DFT results

Calculations on the (11-2) face of monoclinic Pt5Si2 (C2/c) with r²SCAN yield a surface energy of 1.36 J/m².
Calculations on rhombohedral Co3Fe4 (R-3m) with r²SCAN yield a net moment of 2.37 μB per atom.
With r2SCANh, we obtain for triclinic In5Lu6SbO18 (P1) an energy of formation of -2.77 eV per atom.
As measured, Ta2SrO6 (Pnma) has a band gap of 4.4 eV (orthorhombic). With GW (G₀W₀@r2SCAN), we obtain for alpha-Ta2SrO6 (start: r²SCAN) a calculated band gap of 5.31 eV.
When CeCoIn5 (P4/mmm) is measured, the volume is 22.80 Å³/atom (diffraction). Calculations on CeCoIn5 (P4/mmm) with r²SCAN yield a volume of 23.0 Å³ per atom.
Calculations on the (100) face of orthorhombic Ti5GeSi2 (Cmcm) (slab: large) with r²SCAN yield an adsorption energy of F by r2SCAN of -3.157 eV.
With PBEsol, we obtain for cubic Zn3Mo3N (Fd-3m) a net moment of 0.00 μB per atom.
Calculations on the Ag interstitial (Ag_i) in cubic GaIn3O6 (Ia-3) with a hydrogen-like model (on r2SCAN's band mass) (remark: a hydrogen-like estimate) yield a defect's donor level, below the conduction-band bottom of 0.02 eV.
Calculations on the (0001) face of trigonal Mn3Ta (P3m1) with r²SCAN yield an adsorption energy of H by r2SCAN of -0.869 eV, an adsorption energy of CO by r2SCAN of -1.94 eV and an adsorption energy of H less that of CO by r2SCAN of 1.07 eV.
With r²SCAN, we obtain for the (010) surface of Ca2CrNbO6 (P21/c) a surface energy of 1.52 J/m².
With r²SCAN, we obtain for Lu(SeO3)F (P21/m) a density of 5.56 g/cm³, an energy above competing phases of 2 meV/atom and a cohesive energy of 5.25 eV/atom.
With r²SCAN, we obtain for an isolated W solute atom in monoclinic VB3 (C2/m) a heat of solution of W of -1.05 eV, a heat of solution of W at saturation of 0.20 eV and a change of volume by one atom of W of 3.3 Å³.